Simulation summary

w-BN by PBE+D4 -> volume 5.9 Å³/atom; vs measured: BN (F-43m): volume 5.91 Å³/atom (diffraction)
LaScO3 (P3m1, trigonal) by MACE-MPA-0 (machine-learned potential) -> volume 14.3 Å³/atom; vs measured: LaScO3 (Pnma): volume 13.31 Å³/atom (diffraction)
VNiCu (Imm2, orthorhombic), [001] axis strained uniaxially by +3% by DFT-LDA -> volume 11.1 Å³/atom
ZnNi2O4 (Fd-3m, cubic), AFM stacking of FM (001) layers by GGA-PBE -> volume 10.1 Å³/atom